Crystal, Symmetry, Case, Functional, Remark, Calculated band gap [eV], experiment
Ca2SiS4(010), "Fddd, no. 70", 11.9 Å thick, HSE06, -, 3.7, -
Na2PtI6, "R-3, no. 148", -, HSE06+D3(BJ), -, 1.6, -
Pb6Sn2Te5S3, Cm, -, LDA, -, 0.3, -
Au8Sn(001), "I4/mmm, no. 139", 4.1 Å thick, HSE06, -, 0.0, -
PtNb2Te6, "C2/m, no. 12", "nanosheet, 2 ML", HSE06, -, 0.0, -
Ta3NbAs4Se4, "C2, no. 5", -, HSE06, -, 0.0, -
Ca5Mg4Y(110), "P4/mmm, no. 123", 10.9 Å thick, GGA-PBEsol, -, 0.0, -
Ba3SrMg2Si4O14, Cm, -, LMBJ, -, 7.4, -
Mg4ZnIn5(110), "P4/mmm, no. 123", 4.5 Å thick, GGA-PBEsol, -, 0.0, -
ZrPo, P63/mmc, "(10-10) surface, 13.0 Å film", r²SCAN, -, 0.0, -
Hf5Co4Zn(110), "P4/mmm, no. 123", 8.9 Å thick, HISS, -, 0.0, -
Ba2Zn, -, "(110)-oriented film, about 12 Å thick, with calcium in place of the outermost barium", HSE06, -, 0.0, -
MgAuInTe3, "P1, no. 1", -, HSE06, -, 0.7, -
V4AuC2S, P-6m2, "(11-20) surface, 4.5 Å film", r²SCAN+D3(BJ)-ATM, -, 0.0, -
MnZnCr3AlSe8, "R3m, no. 160", -, PBEsol+DMFT, -, 1.0, -
α-ZrSi(110), "Pnma, no. 62", 6.6 Å thick, GGA-PBEsol, -, 0.0, "bulk ZrSi (B27, Pnma): band gap 0 eV (metallic, no gap)"
TaAlB, "Cmcm, no. 63", -, HSE06, -, 0.0, -
MgGa2Te4, "C2, no. 5", -, HSE06, -, 2.3, -
CaNbVO6, "Cm, no. 8", -, HSE06, "doubtful: the cells may differ in a second way, such as a distortion that only some of them made, so their differences needn't come from the stated change", 4.2, -
Ga2BP3, Cm, "(010) surface, 16.3 Å film", HISS, -, 1.2, -
NbIr3, "R-3m, no. 166", -, GGA-PBEsol, -, 0.0, -
monoclinic Lu2O3(100), -, 4.5 Å thick, HSE06, -, 4.1, bulk Lu2O3 (Ia-3): band gap 5.5 eV (optical edge)
Li2NbF6, P-31m, "(10-10) surface, 17.1 Å film", GGA-PBEsol, -, 0.0, -
SrIr2Ge2, I4/mmm, "(100) surface, 8.4 Å film", HSE06, -, 0.0, -